We ran PET-OMAD-S+D3(BJ) (machine-learned potential) on AlPS₂Se₂ (C2, No. 5) (remark: doubtful: it relaxed to a cell whose proportions differ from the given one's by over 8%) and found that its lowest zone-center optical phonon frequency (negative if imaginary) is 64.71 1/cm, its directionally averaged lattice thermal conductivity κ_L at 300 K is 2.790 W/(m K) and its average κ_L at 300 K (isotopically pure) is 2.838 W/(m K). We ran DFT (r2SCAN) on CaIr₂Ti₂ (I4/mmm, No. 139) (at a pressure of 7.5 GPa) (remark: without LO-TO splitting) and found that its highest Γ-point phonon frequency is 325 1/cm. When ordered Sn₀.₅Ge₀.₂₅Si₀.₂₅ (R3m, No. 160) is calculated with DFT-LDA, the second-order elastic constant C44 is 31.01 GPa, the Poisson's ratio ν_H in the Hill approximation is 0.260, the estimated Vickers hardness (empirical correlation) is 5.168 GPa, the longitudinal acoustic velocity (polycrystalline average) is 4.539 km s⁻¹, the speed of sound (shear waves, polycrystal) is 2.586 km s⁻¹ and the Debye temperature (elastic) is 283.8 K. We ran optPBE-vdW on Sc2AlSiGe (Imm2) and found that its ΔE_f is -0.7 eV/atom. When Ni₅Sc (F-43m, No. 216) (+1.6% equibiaxial strain in (111)) is calculated with HISS, the lowest zone-center optical phonon frequency (negative if imaginary) is 108.8 1/cm. We ran hybrid DFT (HSE06) on cubic AsB (uniaxial strain ε = +1.6% along [110]) and found that its calculated direct gap E_g,dir is 3.952 eV, its energy relative to the unstrained structure is 3.411 meV/atom and its σ_uniaxial (tensile > 0) is 5.014 GPa. When unstrained AsB (F-43m) is measured, the smallest direct gap is 4.12 eV (298 K, ellipsometry). We ran DFT (PBEsol) on ordered AuAlSe₀.₅S₁.₅ (Cm, No. 8) and found that its Hill-averaged shear modulus G_H is 11.70 GPa, its Young's modulus E in the Hill approximation is 31.36 GPa, its Poisson's ratio ν_H in the Hill approximation is 0.340, its longitudinal acoustic velocity (polycrystalline average) is 2.941 km s⁻¹ and its speed of sound (shear waves, polycrystal) is 1.447 km s⁻¹. When Mn₂SnTe₄ (Cmmm, No. 65) is calculated with PBEsol+DMFT (remark: not the ground state), the largest long-lived d-shell local moment in the paramagnetic state is 4.748 μB and the maximum equal-time d-shell moment is 4.777 μB. We ran DFT-LDA on AsInO₄ (I4₁/a, No. 88) and found that its compression modulus is 177 GPa. When BaO₆Pt₃ (Cmmm, No. 65) is calculated with DFT (PBEsol), the Debye temperature (elastic) is 315.7 K. When HgI₄Mg₂ (R-3m, No. 166) is calculated with rVV10, the hole effective mass m_h* harmonically averaged over directions is 1.841 m0, the Hill-averaged shear modulus G_H is 9.15 GPa, the Young's modulus E in the Hill approximation is 23.37 GPa, the second-order elastic constant C11 is 40.59 GPa and the second-order elastic constant C12 is 13.24 GPa. When Li₃N (Pm-3m, No. 221) (uniaxial strain ε = -2% along [001]) is calculated with DFT (PBEsol), the atomic volume is 14 Å3/atom. Experimentally, unstrained Li3N (P6/mmm) has a volume of 11.36 Å³/atom (diffraction).